tetragonal TiNi2Al3 (#123) was studied in HSE06, where its volume equals 13.2 Å3/atom. rhombohedral RbYSeTe (#160) was studied in MS2, where its volume equals 33.8 Å3/atom. Within MACE-MPA-0 (machine-learned potential), tetragonal Co2B (#140) is found to have a volume of 8.6 Å3/atom. Measurements on it find a volume of 8.85 Å³/atom (diffraction). orthorhombic BeSiN2 (Pna21) (at 10 GPa) was studied in LDA, where its volume equals 7.8 Å3/atom. Measurements on BeSiN2 (Pna21) at ambient pressure find a volume of 8.36 Å³/atom (diffraction). Within PBEsol, AlNbO4 (Cmmm) (+3% uniaxial strain along [100]) is found to have a volume of 10.6 Å3/atom. Within PBEsol, monoclinic LaIn2BiS4 (#10) is found to have a volume of 26.5 Å3/atom. Within MACE-MPA-0 (machine-learned potential), rhombohedral Ca2Pt3Si (#166) is found to have a volume of 18.2 Å3/atom. orthorhombic LaBrI2 (#63) (under biaxial strain of +1.5% in the (010) plane) was studied in r²SCAN+D3(BJ), where its volume equals 38.1 Å3/atom. hexagonal Ag5In (#189) was studied in PBEsol, where its volume equals 17.3 Å3/atom. Within SOGGA11, orthorhombic NiSn4 (#69) is found to have a volume of 24.6 Å3/atom. Within B3LYP, tetragonal KCdCl2Br (#123) is found to have a volume of 31.4 Å3/atom. rhombohedral HgGa4Sb4Te (#160) (-2% strain applied along the [11-20] axis) was studied in HSE06, where its volume equals 29.7 Å3/atom. C15 TaCr2 was studied in LDA+SOC, where its volume equals 13.1 Å3/atom. Experiment gives TaCr2 (P63/mmc) a volume of 14.11 Å³/atom (diffraction). orthorhombic Hf2V2CN2 (#44) was studied in PET-OMat-S (machine-learned potential), where its volume equals 11.8 Å3/atom. rhombohedral ordered Sc0.2Ga0.4Al0.4N (#160) was studied in PET-OMat-S (machine-learned potential), where its volume equals 11.9 Å3/atom. Within PET-OMAD-S (machine-learned potential), tetragonal ordered GeS0.5Te0.5 (#122) is found to have a volume of 24.5 Å3/atom. Within r2SCAN, cubic IrRhHgGa (#216) is found to have a volume of 15.4 Å3/atom. Within PET-OMat-S (machine-learned potential), In3AlSb4 (Amm2) is found to have a volume of 34.9 Å3/atom. tetragonal MnOsSi4 (#123) was studied in PET-OMat-S (machine-learned potential), where its volume equals 14.0 Å3/atom. Within r2SCAN, orthorhombic Ti2PdB2 (#65) is found to have a volume of 11.3 Å3/atom. Within PBEsol, monoclinic ordered Mg0.25Hg0.75S0.25Se0.5Te0.25 (#8) (under biaxial strain of +1.2% in the (100) plane) is found to have a volume of 28.9 Å3/atom. Within rVV10, Li2HfI6 (R-3) is found to have a volume of 33.9 Å3/atom. Within r²SCAN+rVV10, MgHg4O5 (I-4) is found to have a volume of 16.1 Å3/atom. Within GFN1-xTB (tight binding), trigonal ordered W0.5Mo0.5S0.25Se1.75 (#156) (remark: doubtful: it relaxed to a cell whose proportions differ from the given one's by over 8%) is found to have a volume of 19.0 Å3/atom. Within PET-OMAD-S (machine-learned potential), orthorhombic La2Au3Si (#25) (remark: doubtful: it relaxed to a cell whose proportions differ from the given one's by over 8%) is found to have a volume of 22.8 Å3/atom. Within HSE06+D3(BJ), tetragonal ordered AgBr0.5I0.5 (#101) (remark: doubtful: it relaxed to a cell whose proportions differ from the given one's by over 8%) is found to have a volume of 30.5 Å3/atom. Within LDA, W2MoPt (P4/mmm) is found to have a volume of 15.0 Å3/atom. hexagonal NbCuAg (#194) was studied in PBEsol, where its volume equals 15.0 Å3/atom. AlSe (R3m) was studied in LDA, where its volume equals 23.9 Å3/atom. Within HSE06, Cs2RbTlCl4 (I4/mmm) is found to have a volume of 39.8 Å3/atom. rhombohedral GeNH6F (#160) was studied in PBEsol+D3, where its volume equals 9.7 Å3/atom. LaPtNiSn (R3m) was studied in LDA, where its volume equals 20.4 Å3/atom.